## γ-indium monoselenide in R3m, #160, uniaxially strained by -2.4% along [11-20], zero transverse strain
r2SCAN+D4 results
computed E<sub>g</sub> (direct): 1.005 eV
experiment: unstrained InSe (rhombohedral, R3m): smallest direct gap 1.35 eV

## K<sub>2</sub>TlVSe<sub>4</sub> in I-42m, #121
AM05 results
computed E<sub>g</sub> (direct): 1.251 eV

## 1T-hafnium diselenide, uniaxially strained by -2.4% along [11-20], zero transverse strain
DFT (LDA) results
remark: doubtful: the gap is so narrow that the bands may be crossed or inverted
computed E<sub>g</sub> (direct): 1.092 eV
experiment: unstrained HfSe2 (1T, P-3m1): smallest direct gap 2.02 eV (reflectivity)

## K<sub>2</sub>CaCl<sub>4</sub> in C2/m, #12
DFT (LDA) results
computed E<sub>g</sub> (direct): 5.000 eV

## SnS (tin monosulfide) in P6<sub>3</sub>mc, #186
DFT-HSE06 results
computed E<sub>g</sub> (direct): 0.796 eV
experiment: SnS (orthorhombic puckered-layer (Pmcn), Pnma): smallest direct gap 1.28 eV (300 K, polarized reflection/transmission)

## β-beryllium oxide, -1% isotropic strain within the (110) plane
CAM-B3LYP results
computed E<sub>g</sub> (direct): 12.79 eV
experiment: unstrained BeO (wurtzite, P63mc): band gap 10.59 eV

## ordered Sc<sub>0.5</sub>In<sub>0.5</sub>N in R3m, #160, uniaxially strained by +1.5% along [0001], zero transverse strain
TASK results
computed E<sub>g</sub> (direct): 2.127 eV

## 3R-MoSe2 in R3m
PBE0 results
computed E<sub>g</sub> (direct): 2.557 eV
experiment: MoSe2 (P63/mmc): smallest direct gap 1.57 eV (300 K, A exciton transition energy, exciton binding not added)